First-principles data

formula & symmetry & case & functional & remark & result & experiment \\
\hline
Mg4ZnO5 & Immm, #71 & - & rigid-ion Morse (force field) & - & bulk modulus K 172 GPa & - \\
Sn4SiGe3 & P3m1, #156 & In atom occupying a Sn lattice site (In_Sn) (next to 3 Ge and 1 Sn), ε_biaxial = +3%, strain plane (0001) in the ordered-cell basis, In doping level 6.25% & DFT (PBEsol) & - & electronic density of states near the Fermi level (within about 0.4 eV) 0.173 states/eV per atom & - \\
InAl2N3 & P6_3mc, #186 & neutral Al vacancy (V_Al) (site 1 of 2), supercell size: 36 atoms & DFT (PBEsol) & doubtful: the moment doesn't fit the electron count, so bands are partly filled on this k-mesh & net spin magnetic moment per cell 2.814 μ_B; maximum atom-resolved spin moment 0.431 μ_B & - \\
(100)-oriented Au2InSb surface & P2_1/m, #11 & d_slab = 11.2 Å & PBE+D3(BJ) & - & WF 4.51 eV & - \\
AsP & R3m & - & SevenNet-l3i5 (machine-learned potential) & - & ΔE_f 0.05 eV per atom & - \\
InAl5N6 & Cm & neutral N vacancy (site 5 of 6), 36-atom cell & DFT (PBE) & - & average outward displacement of the defect's nearest neighbors -0.034 Å; largest displacement of a host atom 0.320 Å & - \\
(11-20)-oriented GaAlPSb surface & R3m, #160 & d_slab = 8.2 Å & DFT (PBE) & doubtful: it includes the strain energy of another functional's geometry & surface energy 0.48 J/m² & - \\
PtPdSi & I-4m2 & - & DFT (PBEsol) & - & volume 15.2 Å^3/atom & - \\
cesium strontium chloride & Cmcm, #63 & - & PBE+D3(BJ) & - & electron band mass 0.42 m_e & - \\
silver & - & substitutional Pd (Pd_Ag), site fraction 1/27 & DFT-LDA & doubtful & electronic density of states near the Fermi level (within about 0.4 eV) 0.328 states/eV per atom & - \\
Cd2Zn3S4Se & R3m, #160 & - & DFT (PBE) & - & electron band mass 0.13 m_e & - \\
SnGe2Si9 & P31m, #157 & - & GFN1-xTB (tight binding) & - & bulk modulus K 82 GPa & - \\
(110)-oriented InSn surface & P4/mmm, #123 & d_slab = 11.7 Å & DFT-LDA & doubtful: it includes the strain energy of another functional's geometry & surface energy 0.65 J/m² & - \\
Ga3Al2N5 & I-4m2, #119 & Zn atom occupying an Al lattice site (Zn_Al), 25% Zn-doped & hybrid DFT (HSE06) & - & theoretical max. energy gap near E_F 3.082 eV; theoretical E_LUMO − E_HOMO 0.000 eV; net spin magnetic moment per cell 0.981 μ_B; maximum atom-resolved spin moment 0.152 μ_B & Al0.4Ga0.6N (alloy, wurtzite, P63mc): band gap 4.22 eV (film, 295 K, optical transmission) \\
(11-20)-oriented HT-LCO surface & - & d_slab = 4.2 Å & DFT (PBEsol) & - & WF 4.41 eV & LiCoO2 (R-3m): work function 4.36 eV (p-type) \\
cubic perovskite barium stannate & - & - & DFT (PBEsol) & - & volume 14.1 Å^3/atom & volume 13.87 Å³/atom (diffraction) \\
rutile SnO2 & P42/mnm & (100) surface, 11.9 Å film & PW91 & - & valence band maximum below the vacuum level 8.11 eV & SnO2 (P42/mnm): ionisation energy 7.9 eV (valence band maximum relative to vacuum) \\
Sc3In2AlN6 & C2/m, #12 & - & SevenNet-0+D3(BJ) (machine-learned potential) & - & bulk modulus K 205 GPa & - \\
lead(II) bromide & - & two-dimensional structure & hybrid DFT (HSE06) & - & theoretical max. energy gap near E_F 3.611 eV; theoretical E_LUMO − E_HOMO 3.611 eV & - \\
WVSe4 & P-6m2, #187 & Sc atom occupying a W lattice site (Sc_W), site fraction 1/4 & PBE+D3(BJ) & - & electronic density of states near the Fermi level (within about 0.4 eV) 0.505 states/eV per atom; spin polarization ratio near the Fermi energy -11.56 %; net spin magnetic moment per cell 3.639 μ_B; maximum atom-resolved spin moment 0.894 μ_B & - \\
(110)-oriented tetragonal silicon disulfide surface & - & d_slab = 10.0 Å & HSE06@PBE & - & theoretical min. direct gap 3.608 eV & - \\
Cu4Cd2Sn2Te7S & Cm, #8 & - & hybrid DFT (HSE06) & - & theoretical energy band gap 0.42 eV & - \\
PtSn & - & slab model of the (10-10) surface, roughly 7 Å in thickness, outermost Sn sites occupied by In & DFT-LDA & - & theoretical energy band gap 0.00 eV & - \\
ZnCdV2O7 & C2, #5 & - & DFT (PBEsol) & - & bulk modulus K 102 GPa & - \\